BaIn2F8 [C2/m]
functional: DFT (r2SCAN)
C46: -7.4 GPa

La₁₂Ni₆O₂₅ [C222, orthorhombic]
functional: r²SCAN+U
ΔHf: -3.0 eV/atom

Tl2HgPdCl6 [C2/m]
functional: r²SCAN + spin-orbit coupling
valence-band spin splitting: 0.00 meV
spin-splitting parameter α of the valence band: 0.00 eV Å
spin splitting of the conduction band: 0.00 meV
conduction-band spin-splitting coefficient α: 0.00 eV Å

Sr2PdAlO6 [I4/m]
functional: DFT (r2SCAN)
real part of the dielectric function at 633 nm: 6.5
imaginary part of the dielectric function at 633 nm: 1.3

Ba₃MgRh₂O₉ [P-3m1, trigonal]
functional: DFT (r2SCAN)
ΔHf: -2.1 eV/atom

cadmium metavanadate [C2/m, monoclinic]
functional: DFT (r2SCAN)
C46: 11.1 GPa

Ta₄Nb₂C₃As₃ [C2/c, monoclinic]
functional: DFT (r2SCAN)
mean atoms-in-molecules (AIM) basin volume for Ta: 12.5 Å^3
mean atoms-in-molecules (AIM) basin volume for Nb: 12.5 Å^3
mean atoms-in-molecules (AIM) basin volume for C: 11.8 Å^3
mean atoms-in-molecules (AIM) basin volume for As: 20.3 Å^3

YCuSn3 [Pbcm]
functional: DFT (r2SCAN)
unscreened plasma frequency: 4.16 eV
vF,rms: 5.94 ×10⁵ m/s
resistivity–mean free path product (ρλ): 18.6 ×10⁻¹⁶ Ω m²
lowest free-carrier plasma energy: 3.17 eV
maximum plasma frequency: 4.62 eV
ρλ along the most favorable axis: 15.8 ×10⁻¹⁶ Ω m²

Zr₃ZnGa₃ [C2/m, monoclinic]
functional: DFT (r2SCAN)
C44: 118 GPa
C55: 68.9 GPa
C66: 82.3 GPa
C15: -0.1 GPa
C25: -2.1 GPa
C35: 2.2 GPa

LaMgAg [P-62m, hexagonal]
functional: DFT (r2SCAN)
imaginary part of the interband dielectric function at 3 eV: 7.1
imaginary part of the interband dielectric function at 5 eV: 4.8

Sc₄Co [I4/m, tetragonal]
functional: DFT (r2SCAN)
first-neighbor distance r(Sc–Co): 2.72 Å

CsSrAsBr₆ [P312, trigonal]
functional: hybrid DFT (HSE06)
computed E_gap: 4.0 eV

LaEuI₄ [C2/c, monoclinic]
functional: r²SCAN+rVV10
mean atomic volume: 38 Å³/atom
measured: volume 38.22 Å³/atom (diffraction)

PdTi4S8 [F-43m]
functional: DFT (r2SCAN)
imaginary part of the interband dielectric function at 0.5 eV: 27
imaginary part of the interband dielectric function at 0.75 eV: 13
imaginary part of the interband dielectric function at 1 eV: 17
imaginary part of the interband dielectric function at 1.25 eV: 15
imaginary part of the interband dielectric function at 1.5 eV: 16
imaginary part of the interband dielectric function at 2 eV: 9.1

Ca3MgSi2O8 [P21/c]
functional: DFT (r2SCAN)
C46: 6.2 GPa

Na₂TaNbN₄ [P2/m, monoclinic]
functional: DFT (r2SCAN)
first-neighbor distance r(Ta–N): 2.10 Å
first-neighbor distance r(Nb–N): 2.11 Å
first-neighbor distance r(Na–N): 2.49 Å